Computed values

A neutral vacancy on the La sublattice in lanthanum iridium boride (LaIr3B2) (space group P6/mmm, No. 191) (36-atom cell, from the pure elements) was studied in PBEsol, where its ΔEf equals 3.4 eV.
Within PBE, the (010) face of scandium indium aluminum nitride (ScIn2AlN4) (space group Cm, No. 8) (6.8 Å film) is found to have an electron affinity of 3.5 eV.
LuAlO3 (space group R3c) was studied in PBEsol (remark: doubtful), where its average distance d_avg from Lu to the 6 nearest atoms equals 2.249 Å.
In3P2Sb (space group P3m1) was studied in PBEsol, where its lowest zone-center optical phonon frequency (negative if imaginary) equals 28.03 cm⁻¹.
L21 Co2NiGe was studied in PET-OMat-S (machine-learned potential) (remark: without LO-TO splitting), where its maximum zone-center phonon frequency (no LO-TO splitting) equals 254 cm⁻¹.
lithium actinium mercury germanide (LiAc4HgGe2) (space group R-3m, No. 166) was studied in r2SCAN, where its average DOS within approximately ±0.4 eV of the Fermi level equals 0.809 states/eV per atom.
Within LDA, the (010) surface of orthorhombic PtSi (space group Pnma) (5.5 Å film) is found to have a work function Φ of 5.0 eV. In experiments on PtSi (Pnma), the work function is 5.4 eV (300 K).
Within rev-vdW-DF2, a neutral Mo-on-Se antisite (site 1 of 4) in ordered W0.25Mo0.75Se2 (space group Pmm2, No. 25) (24-atom cell) is found to have a mean outward displacement of first-shell atoms from the defect site of -0.064 Å and a maximum atomic displacement in the host lattice of 0.071 Å.
F substituting for O in HAlO2 (space group Pa-3) (1 in 16) was studied in SevenNet-0 (machine-learned potential), where its substitution energy equals 0.2 eV.
Within revPBE, the (010) surface of monoclinic HfO2 (space group P21/c) (5.2 Å film) (remark: doubtful: it includes the strain energy of another functional's geometry) is found to have a surface energy σ of 2.4 J/m².
The (11-20) face of CrMoCN (space group P3m1, No. 156) (8.4 Å film) was studied in PET-OMat-S (machine-learned potential), where its surface energy σ equals 2.1 J/m².
Within PET-OMat-S (machine-learned potential), platinum palladium silicide (PtPdSi2) (space group P2_1/m, No. 11) is found to have a cell volume per atom of 15 Å^3/atom.
Within PBE+rVV10L, a neutral vacancy on the Ti sublattice in ordered Hf0.5Ti0.5O2 (space group P2_1/m, No. 11) (24-atom cell) is found to have a total spin magnetic moment of the cell of 2 μ_B and a maximum atom-resolved spin moment of 0.715 μ_B.
Al4PAs2Sb (space group R3m, No. 160) was studied in SevenNet-0 (machine-learned potential), where its lowest zone-center optical phonon frequency (negative if imaginary) equals 43.88 cm⁻¹.
Within PBE, titanium aluminum carbide (TiAlC2) (space group R-3m, No. 166) is found to have an average DOS within approximately ±0.2 eV of the Fermi level of 0.456 states/eV per atom, a mean carrier speed at the Fermi energy of 4.614 10⁵ m/s, an isotropic shear modulus μ (Hill approximation) of 93.89 GPa, a Hill-averaged Young's modulus of 245.9 GPa, an elastic constant C11 of 365.0 GPa and an elastic constant C12 of 139.0 GPa.
alpha-silicon nitride was studied in LDA, where its cell volume per atom equals 10 Å^3/atom. Measurements on Si3N4 (P31c) find a volume of 10.49 Å³/atom (diffraction).
Within PBE, YNi2Rh3 (space group Cmmm) is found to have an average DOS within approximately ±0.4 eV of the Fermi level of 1.422 states/eV per atom.
Within r2SCAN, a neutral Mo-on-W antisite in ordered W0.5Mo0.5O3 (space group P4mm, No. 99) (32-atom cell) is found to have a mean outward displacement of first-shell atoms from the defect site of -0.009 Å and a maximum atomic displacement in the host lattice of 0.017 Å.
A sheet of GeSb2STe3 (space group R3m) (1 layer) was studied in LDA+SOC (remark: doubtful: it includes the strain energy of another functional's geometry), where its E_form equals -0.1 eV/atom.
Within MS2, a neutral vacancy on the Fe sublattice in iron nickel antimonide (FeNi6Sb) (space group P4/mmm, No. 123) (32-atom cell, from the pure elements) (remark: doubtful: it includes the strain energy of another functional's geometry) is found to have a ΔEf of 1.8 eV.
The (10-10) surface of Ti2VCN2 (space group P-3m1) (5.2 Å film) was studied in PBE (remark: doubtful), where its calculated band gap equals 0.0 eV.
Within PBEsol, a neutral vacancy on the Li sublattice (next to 8 Li) in Li-Pb compound Li3Pb (space group Fm-3m, No. 225) (32-atom cell) is found to have an average DOS within approximately ±0.4 eV of the Fermi level of 0.347 states/eV per atom.
The (10-10) surface of ZrTa2C3 (space group P-3m1) (11.0 Å film) was studied in PBEsol, where its average DOS within approximately ±0.2 eV of the Fermi level equals 0.284 states/eV per atom.
A sheet of WSeTe (space group P-3m1) (3 layers) was studied in LDA (remark: doubtful), where its ionisation energy equals 4.4 eV.
Zr substituting for Sn in cubic barium stannate (1 in 7) was studied in PBEsol, where its cell parameter a equals 4.142 Å, its mean dopant–neighbour distance over the 6 closest atoms equals 2.082 Å and its relative change in volume per atom equals 0.552 %.
Si2GeO6 (space group C2, No. 5) was studied in PBEsol, where its effective mass of electrons equals 0.52 m_0.
Within rev-vdW-DF2, a 2D sheet of ReSTe (space group R3m, No. 160) (2 layers) is found to have an average DOS within approximately ±0.2 eV of the Fermi level of 0.868 states/eV per atom.
Within rev-vdW-DF2, the (11-20) face of ordered Mo0.5W0.5N (space group P-6m2, No. 187) (5.7 Å film) (remark: doubtful: it includes the strain energy of another functional's geometry) is found to have a surface energy σ of 2.3 J/m².
Within PET-OMat-S (machine-learned potential), the (100) face of Ag-Al compound AgAl3 (space group C2/m, No. 12) (14.3 Å film) is found to have a surface energy σ of 0.6 J/m².
A 2D sheet of molybdenum diselenide was studied in HSE06, where its ionisation energy equals 5.7 eV.
Within PBE, neutral Cu in an interstitial position in ordered Ge1.5Si1.5N4 (space group C2, No. 5) (28-atom cell, from the pure elements) (remark: doubtful: it includes the strain energy of another functional's geometry) is found to have a ΔEf of 6.9 eV.
Within LAK, a 2D sheet of α-lead(II) oxide (1 layer) is found to have an electron affinity of 1.8 eV.